First-principles data

According to MACE-MPA-0+D3(BJ) (machine-learned potential), AgBiPI (R3m) has a c44 of 9.54 GPa, a νH of 0.403, a longitudinal acoustic velocity (polycrystalline average) of 2.668 km s⁻¹, a S-wave velocity of the polycrystalline material of 1.077 km s⁻¹ and a θD^el of 122.4 K.

At the LDA level, orthorhombic Pb3ZrNb2O9 (No. 65) (cell parameters taken from Pb3ZrTi2O9) shows a computed VBM–CBM gap of 0.00 eV.

At the r²SCAN level, rhombohedral Sb2RuFeO6 (No. 146) shows a computed VBM–CBM gap of 0.00 eV.

According to r²SCAN, PbZrO2Se (P4/mmm) (at 20 GPa) (remark: doubtful: the cells may differ in a second way, such as a distortion that only some of them made, so their differences needn't come from the stated change) has a computed minimum direct energy gap of 1.185 eV.

According to r²SCAN, Mn (Im-3m) has an average volume per atom of 10.9 Å3/atom. Experimentally, Mn (I-43m) has a volume of 12.20 Å³/atom (diffraction).

According to PBEsol, wurtzite AlSb (P63mc) (+1% biaxial strain in the (10-10) plane) has a strain energy of 1.756 meV atom⁻¹ and an average in-plane stress (σxx + σyy)/2 (tensile > 0) of 1.073 GPa.

According to PBE+D4, Au2NaClBr2 (P3m1) (at 1 GPa) has an average volume per atom of 22.8 Å3/atom.

According to SevenNet-0 (machine-learned potential), diamond cubic Si (Fd-3m) has an average volume per atom of 20.4 Å3/atom. Measurements on it find a volume of 20.02 Å³/atom (298 K, diffraction).